Compound & Symmetry & System & Functional & Remark & Result & expt. \\
\hline
BiSbGa$_2$Te$_6$ & - & atomically thin sheet, biaxial strain ε$_∥$ = +3% & PBE & - & computed smallest direct gap 0.636 eV & - \\
Fe$_3$CoPt$_3$Ni$_5$ & #25 & - & PET-OMat-S (machine-learned potential) & without LO-TO splitting & highest zone-center phonon 250 cm-1 & - \\
CuAlTi2O6 & R3 & -0.75% biaxial strain in the (0001) plane & r2SCAN & - & volume 10 Å³/atom & - \\
ScIn2AlO6 & R3 & - & TPSS & doubtful: it includes the strain energy of another functional's geometry & formation energy -2.5 eV/atom & - \\
ordered Sn$_{0.5}$Si$_{0.5}$Ge$_2$Pb & #38 & (010) biaxial strain, ε = +0.75% & LDA & - & volume 27 Å³/atom & - \\
InAlNSb & #156 & - & PBE & - & formation energy 0.0 eV/atom & - \\
LaAsS$_3$ & #11 & - & PET-MAD-S 1.6 (machine-learned potential) & - & formation energy -1.4 eV/atom & - \\
AuSn2Sb2 & Aea2 & +1% biaxial strain in the (001) plane & SevenNet-0 (machine-learned potential) & - & energy relative to the unstrained cell 0.603 meV/atom; mean in-plane stress, positive in tension 0.353 GPa & - \\
BaTiO$_3$ (barium metatitanate) & #63 & at p = 4 GPa & r2SCAN & - & computed band gap 2.3 eV & BaTiO3 (tetragonal, P4mm) at ambient pressure: band gap = 3.3 eV \\
Hg5S4Se & I-4m2 & - & r2SCAN & - & density 7.484 g/cm³; mean distance to the nearest neighbour 2.585 Å; lattice constant a 4.240 Å; lattice constant c 29.87 Å; mean distance from the Hg site to its 4 nearest neighbours 2.594 Å & - \\
FePtNi$_6$ & #123 & +1% uniaxial strain parallel to [110] & PBE & - & mean transverse strain -0.289 % & - \\
tetragonal Ni9HoGe4 & I4/mcm, tetragonal & - & PBE & - & volume 13 Å³/atom & - \\
CsCl-type LiAg & - & - & PBEsol & without LO-TO splitting & highest zone-center phonon 340 cm-1 & - \\
Zn3InScO6 & R3m & on the lattice of Zn3InAlO6 & r2SCAN & - & electron effective mass 0.28 m_e & - \\
alpha-aluminum trihydride & - & +2% strain along [0001], no Poisson relaxation & HSE06@PBE & - & computed smallest direct gap 3.111 eV & unstrained AlH3 (R-3c): optical gap = 3.72 eV (powder, UV-vis diffuse reflectance absorption edge) \\
rock-salt sodium bromide & - & - & GW (G0W0 from PBE) & - & computed band gap 6.5 eV & band gap = 7.1 eV \\
ordered TlCl$_{0.5}$Br$_{0.5}$ & #166 & - & PBEsol & - & static dielectric constant 19 & - \\
anatase TiO2 & I41/amd & +0.75% biaxial strain in the (001) plane & LDA & - & computed smallest direct gap 2.286 eV & unstrained TiO2 (anatase, I41/amd): smallest direct gap = 3.98 eV (experiment quoted from earlier work) \\
PbTiCl$_3$I$_3$ & - & atomically thin sheet & PBEsol & - & ionization potential 6.4 eV & - \\
HfGe$_4$SiN$_8$ & #160 & - & HSE06@PBE & - & computed smallest direct gap 3.156 eV & - \\
SbF$_5$ (antimony(V) fluoride) & #194 & - & rev-vdW-DF2 & - & computed band gap 3.9 eV & - \\
SnPtS$_4$ & #74 & +4.5% [100]/[010] shear strain & HSE06@PBE & - & computed smallest direct gap 1.823 eV & - \\
LaFeO$_2$S & #123 & - & PBE & - & formation energy -1.7 eV/atom & - \\
Na$_2$FCl & #166 & - & PET-MAD-S 1.6 (machine-learned potential) & - & volume 17 Å³/atom & - \\